Benchmark for demicheleite-(Br) (BiSBr)

### Density
| source | value | notes |
|---|---|---|
| experiment | 6.83 g/cm³ | 298 K, X-ray |
| r2SCAN+D3 | 6.47 g/cm³ | calculated |
| r2SCAN+D3(BJ) | 6.469 g/cm³ | calculated |
| rev-vdW-DF2 | 6.47 g/cm³ | calculated |
| vdW-DF-cx | 6.66 g/cm³ | calculated |
| r2SCAN+D4 | 6.4 g/cm³ | calculated |
| PBE+D3(BJ) | 6.629 g/cm³ | calculated |
| optB86b-vdW | 6.51 g/cm³ | calculated |
| r2SCAN+rVV10 | 6.5 g/cm³ | calculated |

### Volume
| source | value | notes |
|---|---|---|
| experiment | 26.00 Å³/atom | diffraction |
| revPBE+D3 | 26.05 Å³/atom | calculated |
| DFT-PBEsol | 26.8 Å³/atom | calculated |
| PBE+D3(BJ) | 26.8 Å³/atom | calculated |
| r2SCAN+D3 | 27.48 Å³/atom | calculated |
| DFT-r2SCAN | 28.83 Å³/atom | calculated |
| PBE0 | 30.26 Å³/atom | calculated |
| PET-OMat-S+D3(BJ) (machine-learned potential) | 26.84 Å³/atom | calculated |
| PBE+D3 | 27.81 Å³/atom | calculated |
| SCAN | 28.3 Å³/atom | calculated |
| DFT-HSE06 | 29.47 Å³/atom | calculated |
| r2SCAN+D4 | 27.76 Å³/atom | calculated |
| DFT (LDA) | 25.53 Å³/atom | calculated |
| revPBE+D3(BJ) | 26 Å³/atom | calculated |
| HSEsol | 27.15 Å³/atom | calculated |

### Band gap
| source | value | notes |
|---|---|---|
| experiment | 1.96 eV | optical gap, optical absorption |
| QSGW with the vertex, on the r2SCAN+rVV10 structure | 3.00 eV | calculated |
| DFT-r2SCAN | 2.35 eV | calculated |
| PBE+D3(BJ) | 1.90 eV | calculated |
| G₀W₀@HSE06, on the r2SCAN+rVV10 structure | 3.02 eV | calculated |
| AM05 | 1.89 eV | calculated |
| GW (G₀W₀@PBEsol) | 2.68 eV | calculated |
| PBE0 | 3.39 eV | calculated |
| PBE+D4 | 1.86 eV | calculated |
| DFT-PBEsol | 1.85 eV | calculated |
| optB86b-vdW | 1.89 eV | calculated |
| PBEsol-1/2, on the r2SCAN+rVV10 structure | 3.09 eV | calculated |
| PBEsol with ACBN0's U's, on the r2SCAN+rVV10 structure | 2.09 eV | calculated |
| TASK, on the r2SCAN+rVV10 structure | 2.98 eV | calculated |
| DFT (LDA) | 1.74 eV | calculated |